crystal  symmetry  case  observed  theory  remark  result
MgHg3S2TeSe  Pm, monoclinic  -  -  r2SCAN meta-GGA  -  crystallographic density Dx 6.561 g cm⁻³; ⟨dNN⟩ 2.569 Å; lattice parameter a 7.072 Å; lattice constant b 4.330 Å; c-axis lattice parameter 7.412 Å; cell angle beta (conventional cell) 90.14 deg
WC (tungsten carbide)  P4/nmm, tetragonal  +2.25% biaxial strain in the (100) plane  unstrained WC (P-6m2): volume = 10.38 Å³/atom (diffraction)  GGA-PBEsol  -  volume per atom 10.6 Å^3/atom
RbYbSe2  R-3m, rhombohedral  -1% biaxial strain in the (0001) plane  unstrained RbYbSe2 (R-3m): a = 4.137, c = 23.643 Å (single crystal, 200 K, single-crystal X-ray diffraction)  HSE06 hybrid DFT  doubtful: two programs disagree under PBEsol  lattice parameter a 4.109 Å; c-axis lattice parameter 23.95 Å; ⟨dNN⟩ 2.974 Å; minimum first-shell distance around Se 2.829 Å; longest Se bond length in the first coordination shell 2.829 Å; strain component in the direction normal to (0001) 0.595 %
Hf4Ru3Co  Pmmm, orthorhombic  -  -  WC  -  density of states within about 0.2 eV of the Fermi energy 0.530 states/eV per atom; spin polarisation near the Fermi level 24.82 %; largest atomic spin magnetic moment 0.611 Bohr magnetons
HfPt3Se5Te3  P3m1, trigonal  -  -  PET-OMAD-S (machine-learned potential)  doubtful: it includes the strain energy of another functional's geometry  formation energy from the elements -0.49 eV atom⁻¹
FeCo8  I4/mmm, tetragonal  -  -  r2SCAN-L  -  net magnetization 1.76 μB per atom
TaNi5  F-43m, cubic  -  -  HSE06 hybrid DFT  -  density of states within about 0.2 eV of the Fermi energy 0.435 states/eV per atom
MgHg2S3  P-3m1, trigonal  on the lattice of MgHg2Se3  -  LAK  doubtful: the average over energy may be far from the value at the Fermi level itself, and can even change the other way  density of states within about 0.2 eV of the Fermi energy 0.277 states/eV per atom
Ir2Mo2Si3Ge  P4mm, tetragonal  -  -  DFT-LDA  -  density of states within about 0.2 eV of the Fermi energy 0.648 states/eV per atom
MgIn2HfO6  R-3, rhombohedral  -0.5% uniaxial strain along [1-100]  -  HSE06 hybrid DFT  -  volume per atom 12.3 Å^3/atom
Sn2SeTe  Pmn21, orthorhombic  -  -  r2SCAN+rVV10  -  calculated Eg^dir 0.988 eV
PtAgF6  R-3, rhombohedral  started as R-3  -  OFR2  doubtful: it includes the strain energy of another functional's geometry  formation energy from the elements -1.27 eV atom⁻¹